Calculated properties

| formula | symmetry | case | method | remark | result | lab value |
|---|---|---|---|---|---|---|
| In3GaN4 | No. 215 | - | PBE | - | K0 132 GPa | - |
| YB2 | - | (11-20) film, about 10 Å thick, with Al for the outermost Y | PBEsol | - | vacuum work function 5.18 eV | - |
| Hf2Pt2Se7S | - | freestanding sheet | PET-MAD-S 1.6+D3(BJ) (machine-learned potential) | - | enthalpy of mixing from the two-dimensional end members HfPtSe4 and HfPtS4 of the same structure type 7.648 meV atom⁻¹ | - |
| HfSeTe | No. 156 | freestanding sheet, 1 layer | PW91 | - | density of electronic states g(E) within roughly 0.2 eV on either side of the Fermi level 0.218 states/eV per atom | - |
| Zr4TiCN4 | No. 71 | - | PET-OMAD-S (machine-learned potential) | - | isotropic shear modulus μ (Hill approximation) 142.8 GPa; polycrystalline Young's modulus (Hill) 357.4 GPa; ν (Hill average) 0.251 | Zr4TiCN4 (alloy, Fm-3m): Young's modulus 430 GPa (sound velocity), Poisson's ratio 0.23 (sound velocity) |
| Hf3ZrSe8 | P2/m | sheet, 1 layer | r2SCAN+rVV10 | doubtful: it includes the strain energy of another functional's geometry | enthalpy of formation -1.48 eV/atom | - |
| SrZn2P2 | No. 164 | silicon substitutional on phosphorus (Si_{P}), 1 in 12 | PBEsol | - | cell length a 4.043 Å; c-axis length 7.042 Å; average nearest-neighbor distance at the 4-coordinate dopant site 2.444 Å; change in cell volume per atom 0.534 % | - |
| GeSiO4 | No. 31 | - | PBEsol | - | cell length a 2.795 Å; b-axis length 8.672 Å; c-axis length 4.313 Å; D_calc 5.234 g/cm^3; mean nearest-neighbour distance 1.821 Å; smallest interatomic separation 1.798 Å | - |
| zirconium(IV) sulfide | - | arsenic substitutional on sulfur (As_{S}) in a sheet, under +1% of biaxial strain in its plane, 12.5% As | revPBE | - | vacuum work function 6.05 eV | - |
| NiCuSi | No. 216 | gold substitutional on copper (Au_{Cu}), 1 in 8 | PBEsol | - | density of electronic states g(E) within roughly 0.4 eV on either side of the Fermi level 0.474 states/eV per atom | - |
| Pb4SnSe5 | R-3m | (11-20) surface, 4.3 Å film | PBEsol | - | E_vac − E_CBM 3.34 eV | - |
| GeSi5N8 | No. 6 | neutral germanium-on-silicon antisite (Ge_{Si}) (site 2 of 5), 28-atom cell, from the pure elements | PBEsol | doubtful: it includes the strain energy of another functional's geometry | defect formation enthalpy ΔHf 2.55 eV | - |